Calculations on BaCaTi₂O₆ (Amm2) with PBE (remark: doubtful: it includes the strain energy of another functional's geometry) yield an energy of formation of -3.06 eV per atom.
With PBE, we obtain for SrGaGeH (P3m1) ((101̄0) biaxial strain, ε = -1%) a volume of 19.5 Å³ per atom.
Calculations on wurtzite ZnSe (P63mc) with PBE yield a volume of 23.6 Å³ per atom. Experimentally, it has a volume of 22.39 Å³/atom (diffraction).
With LDA, we obtain for Ga2CS (P3m1) (+1% biaxial strain in the (0001) plane) (remark: without LO-TO splitting) a top optical phonon of 640 cm⁻¹.
With PBEsol, we obtain for TiMoCo₄ (F4̄3m) a density of 9.046 g/cm³, a mean distance to the nearest neighbour of 2.436 Å, a lattice constant a of 6.532 Å and a mean distance from the Mo site to its 16 nearest neighbours of 2.739 Å.
With r2SCAN, we obtain for a two-dimensional crystal of Ge₄SeS₇ (remark: doubtful) an electron affinity of 5.60 eV.
Calculations on Sn5Cd3O8 (P4mm) with rev-vdW-DF2 yield a density of 5.963 g/cm³, a mean distance to the nearest neighbour of 2.226 Å, a lattice constant a of 3.944 Å, a lattice constant c of 18.95 Å and a mean distance from the Cd site to its 4 nearest neighbours of 2.214 Å.
Calculations on zirconium diselenide (ZrSe₂) (P3̄m1) with vdW-DF2 (remark: without LO-TO splitting) yield a top optical phonon of 217 cm⁻¹.